{"formula": "SnIr₄Ta", "sg": "I4/mmm", "xc": "r²SCAN", "V/N [Å3/atom]": 18}
{"formula": "Sb₂TeSe₂", "sg": "R3̄m", "xc": "r2SCAN+rVV10", "V/N [Å3/atom]": 29, "measured": "Sb2TeSe2 (R3m): volume = 28.79 Å³/atom (diffraction)"}
{"formula": "InSeO₅H", "sg": "P2₁/c", "xc": "HSE06+D3", "V/N [Å3/atom]": 12}
{"formula": "silver(II) fluoride", "sg": "I4/mcm", "xc": "r²SCAN", "V/N [Å3/atom]": 14, "measured": "AgF2 (Pbca): volume = 13.59 Å³/atom (diffraction)"}
{"formula": "NbGe2", "sg": "I4/mmm", "xc": "r²SCAN", "V/N [Å3/atom]": 16}
{"formula": "Bi₃AsSe₃", "sg": "P2₁/m", "xc": "r2SCAN+rVV10", "V/N [Å3/atom]": 30}
{"formula": "In₂Zn₂₉O₃₂", "sg": "Amm2", "xc": "r²SCAN", "V/N [Å3/atom]": 12}
{"formula": "Cu4Mg3MoO8", "sg": "R-3m", "xc": "HSE", "V/N [Å3/atom]": 12}
{"formula": "InIrLa", "sg": "Pnma", "xc": "r²SCAN", "V/N [Å3/atom]": 23}
{"formula": "BeHg₂Cu₅Ge₂Te₁₀", "sg": "I4̄2m", "xc": "r²SCAN", "V/N [Å3/atom]": 28}
{"formula": "Al₂Ru₄CsAs₂", "sg": "P4/mmm", "xc": "r²SCAN", "V/N [Å3/atom]": 20}
{"formula": "Rb2Ba2Ni3O9", "sg": "P-6m2", "xc": "r2SCAN+U", "V/N [Å3/atom]": 18}